DFT results

CoNiPt (P2/m) by r2SCAN -> density ρ 13.92 g/cm^3, signed distance to the hull of all other phases (positive above) 39 meV per atom, cohesive energy (E_coh) 5.08 eV per atom, N(EF) 0.89 per eV per atom
CdTiO₃ (Pnma) by HSE06+D3 -> magnetic moment per atom 0.00 μB/atom
Fe₂Co₂NiAl₅ (R-3m) by r2SCAN -> calculated E_gap 0.00 eV
Cs2HgCl4 (Pnma) by HSE06 -> calculated smallest valence-to-conduction band separation at the same k-point 4.23 eV, calculated E_gap with SO coupling 4.22 eV
Sr₃La(CN₂)₂F₅ (Cm) by HSE06 -> formation energy per atom -2.44 eV per atom
Fe4Ni5Al10 (R-3m) by r2SCAN -> magnetic moment per atom 0.00 μB/atom
Ga₁₂SbP₁₁ (Cm) by HSE06 -> calculated E_gap with SO coupling 1.27 eV
Sr2MgPt2 (Immm), (001) surface by r2SCAN -> surface formation energy 0.66 J/m2
SrMgCdP₂(11-1) surface (P2₁/m) by r2SCAN -> surface formation energy 0.56 J/m2
HgZn₇S₈ (P3m1), substitutional phosphorus on the sulfur site (PS) by the study of a defect (r2SCAN+rVV10, against HSE06's band edges, with one trapped carrier's self-interaction removed) -> ΔHf of the defect at EF = E_VBM + Eg/2 in its most favorable growth limit 1.27 eV
PdSiSe₃ (Pnnm) by r2SCAN+rVV10 -> modulus of elasticity in shear 17 GPa, tensile modulus 45 GPa
Ag8Ga7MoTe4S12 (P1) by r2SCAN -> density ρ 5.14 g/cm^3, signed distance to the hull of all other phases (positive above) 103 meV per atom, cohesive energy (E_coh) 3.38 eV per atom
ThOs₂P₂(101) surface (P4/nmm) by r2SCAN -> E_vac − EF 3.37 eV
ZnGa₄SnSi₃O₁₅ (P2₁/m) by HSE06 -> formation energy per atom -2.20 eV per atom
K5LiIn2NHS5 (P1) by r2SCAN+rVV10 -> volume 25.3 Å3/atom
AgNb2Se4 (Pnnm) by HSE06 -> calculated E_gap 0.00 eV
BaGa₁₂O₁₉(10-12) surface (P6₃mc) by r2SCAN (remark: may be polar) -> surface formation energy 1.84 J/m2
NaMgAlB26C6N20 (P312), (0001) surface by r2SCAN -> surface formation energy 0.06 J/m2
TiInB(0001) surface (P-6m2) by BEEF-vdW, on RPBE's structures -> CO adsorption energy (BEEF-vdW) -0.07 eV
Er₂Pt₉Ga₃(001) surface (I4/mmm) by RPBE -> RPBE ΔE_ads(*O) 1.54 eV, energy of adsorption of CO (GGA-RPBE) -0.12 eV, ΔE(*O) − ΔE(*CO) (GGA-RPBE) 1.65 eV
monoclinic Ba₂TiO₄ by HSE06 -> volume 17.8 Å3/atom [experiment: volume 17.65 Å³/atom (diffraction)]
La₃AsN (R-3) by r2SCAN -> volume 27.4 Å3/atom
BeNiAl4O8 (R-3m), (11-20) surface by r2SCAN+U -> surface formation energy 1.75 J/m2
CuInZrS₃(010) surface (Cmcm), same facet, different termination by r2SCAN+rVV10 -> surface formation energy 0.34 J/m2